formula	space group	case	method	remark	result	measured
Mg₂TeSe	P4̄m2, No. 115	temperature: 300	Boltzmann equation in PET-MAD, on a structure that the potential relaxed and DFT didn't	-	share of the lattice thermal conductivity that is tunnelling between modes at 300 K by the Boltzmann equation in a learned potential 0.30 %; share of the heat-carrying phonons' scattering that is by four-phonon collisions at 300 K by the Boltzmann equation in a learned potential 15.8 %; free path beyond which half of the heat is carried at 300 K by the Boltzmann equation in a learned potential 100.0 nm; lattice thermal conductivity along a at 300 K by the Boltzmann equation in a learned potential 15.37 W/(m K); lattice thermal conductivity along b at 300 K by the Boltzmann equation in a learned potential 15.37 W/(m K); lattice thermal conductivity along c at 300 K by the Boltzmann equation in a learned potential 13.23 W/(m K)	-
CuTmO₃	Pnma, No. 62	-	r2SCAN+U+rVV10	4f moments left out	net moment 0.00 μB/atom	-
CoTiB₄	Pbam, No. 55	-	r²SCAN	-	net moment 0.00 μB/atom	-
HfPb₃O₈	C2/m, No. 12	-	HSE06	-	computed band gap 1.71 eV	-
In₄Te₂S	R3̄m, No. 166	-	r2SCAN+rVV10	-	density 6.41 g/cm³; energy above competing phases 76 meV/atom; cohesive energy 3.04 eV/atom; states at Fermi level 0.48 per eV per atom	-
AgTlI₂	I4/mcm, No. 140	-	r2SCAN+rVV10	-	volume 32.9 Å³/atom	volume 33.30 Å³/atom (diffraction)
spinel cadmium gallate	-	temperature: 300, bands: hse06, carriers: electrons, doping: 19	strained cells' stresses (r2SCAN)	-	longitudinal modulus, as AMSET was given it 260 GPa	-
Be2(NH3)B4N4F4	R3	start: r²SCAN	G0W0 from r2SCAN	-	least direct gap by G0W0 from r2SCAN 7.37 eV; excess of the least direct gap over the band gap by G0W0 from r2SCAN 0.42 eV	-